Simulation summary

compound & symmetry & case & measured & method & remark & result \\
\hline
Mn2AlZn & P4/mmm & - & - & LDA & - & orbital contribution to the magnetic moment of the most magnetic element 0.038 μ_B \\
C$_{4}$H$_{5}$N$_{3}$O$_{2}$ & P1 & +1.5% uniaxial strain parallel to [100] & unstrained C4H5N3O2 (P1): volume = 9.69 Å³/atom (105 K, diffraction) & r2SCAN+rVV10 & - & mean atomic volume 9 Å^3/atom \\
Nb$_{2}$WTiO$_{8}$ & Cmmm & - & - & r²SCAN & - & a 6.781 Å; lattice parameter b 6.882 Å; unit-cell parameter c 5.823 Å; crystallographic density D$_{x}$ 6.668 g/cm³; average distance from each atom to its closest neighbor 1.952 Å \\
CoNiCu & P3m1 & at 12 GPa & - & LDA & - & mean atomic volume 10 Å^3/atom \\
FePd$_{8}$ & I4/mmm & - & - & SOGGA & - & theoretical band gap 0.0 eV \\
Cu2In & C2/m & - & Cu2In (η, P63/mmc): formation enthalpy = -24 kJ/mol, or -0.0829 eV/atom & r²SCAN & - & E$_{form}$ 0.1 eV/atom \\
CoAuInSb & P2/m & ordered, space group Pm, 67% unlike pairs & - & PET-OMat-S (machine-learned potential) & - & energy relative to the Pmn21 ordering 8.723 meV per atom \\
Hf3Fe & Cmcm & +3% biaxial strain in the (001) plane & - & PBEsol & - & mean atomic volume 19 Å^3/atom \\
B2 TiPd & Pm$\bar{3}$m & at 2.5 GPa & TiPd (Pm-3m) at ambient pressure: volume = 16.08 Å³/atom (diffraction) & HSE06 & - & mean atomic volume 15 Å^3/atom \\
Rb$_{2}$BaSn$_{2}$Se$_{4}$ & C2/m & - & - & SOGGA11-X & - & theoretical minimum vertical band gap 2.544 eV \\
InSbSeTe$_{2}$ & C2 & - & - & PBEsol & - & average In-site bond length (4 nearest neighbors) 2.842 Å \\
Ti$_{3}$S$_{2}$Se$_{2}$Te$_{2}$ & P3m1 & - & - & r2SCAN+rVV10 & - & density of states within about 0.2 eV of the Fermi energy 0.330 states/eV per atom \\
L10 NiPt & P4/mmm & shear strain of +1.5% between the [001] and [100] directions & - & MEAM (force field) & - & energy difference ΔE with respect to the unstrained lattice 0.998 meV per atom; stress in shear 1.641 GPa \\
C$_{6}$H$_{2}$Br$_{4}$ & P2$_{1}$/c & - & - & PET-MAD-S 1.6+D3(BJ) (machine-learned potential) & - & mean atomic volume 17 Å^3/atom \\
MnS$_{2}$ & P$\bar{3}$m1 & biaxial ε$_{∥}$ = +3.6%, (0001) plane & unstrained MnS2 (Pa-3): ordered moment = 5 μB (for Mn, 4.2 K) & LDA & - & density of states within about 0.2 eV of the Fermi energy 0.695 states/eV per atom; mean Fermi speed 2.618 10⁵ m/s; near-E$_{F}$ spin polarization -58.33 %; largest on-site spin moment 2.471 μ_B; spin-orbit-induced magnetic anisotropy energy (positive for an easy axis) -0.058 meV per atom; magnetocrystalline anisotropy constant K (K > 0 for an easy axis) -0.592 MJ/m³ \\
Pt$_{5}$S$_{5}$O$_{3}$ & Cm & - & - & MS1 & doubtful: it includes the strain energy of another functional's geometry & E$_{form}$ -0.2 eV/atom \\